Mn2Co3Ge (P63/mmc): theory against experiment

Lattice constant a: calculated: DFT (PBEsol) 4.71 Å | measured: 4.803 Å (X-ray diffraction)
Lattice constant c: calculated: DFT (PBEsol) 7.421 Å | measured: 7.739 Å (λ1, MgZn2 type)